Crystal  Space group  Case  Theory  Cell volume per atom [Å³ per atom]  experiment
Cu2AgGe  F-43m  under an applied pressure of 6 GPa  MACE-MPA-0 (machine-learned potential)  14.1  -
Ru2NbTi  Pmma  -  MACE-MPA-0 (machine-learned potential)  15.4  -
SnSi2O6  C2  under uniaxial strain of -1% in the [100] direction  PET-OMAD-S (machine-learned potential)  14.1  -
ordered GaAs0.25Sb0.75  Amm2  -  SevenNet-0+D3(BJ) (machine-learned potential)  27.2  -
wurtzite GaAs  -  -  GGA-PBE  23.8  GaAs (F-43m): volume 22.59 Å³/atom (diffraction)
NbTaNa2O6  R-3  -  MACE-MPA-0+D3(BJ) (machine-learned potential)  12.0  -
Ga2BaH2  P-3m1  under uniaxial strain of +1.5% in the [0001] direction  r²SCAN  17.7  unstrained Ga2BaH2 (P-3m1): volume 17.40 Å³/atom (diffraction)
Al2AsSb  P3m1  -3% biaxial strain in the (0001) plane  GGA-PBEsol  24.7  -
Ni3CoSi8  Cmmm  under uniaxial strain of -2% in the [001] direction  GGA-PBE  13.1  -
layered hexagonal ScN  -  -  rev-vdW-DF2  13.4  ScN (Fm-3m): volume 11.46 Å³/atom (diffraction)
moncheite (PtTe2)  -  -  r2SCAN+rVV10  25.0  volume 24.43 Å³/atom (diffraction)
zinc-blende GaBi  F-43m  -1.6% uniaxial strain along [001]  PBEsol+D3(BJ)  30.4  -
ordered Sr0.5Ca0.5S  P4/mmm  -  PET-OMat-S (machine-learned potential)  25.7  -
Rb2SbNbO6  Fm-3m  -  r²SCAN  13.1  -
CoPtOSe  R3m  -  GGA-PBEsol  13.6  -
TaScO4  Pbcn  -  GGA-PBE  11.8  -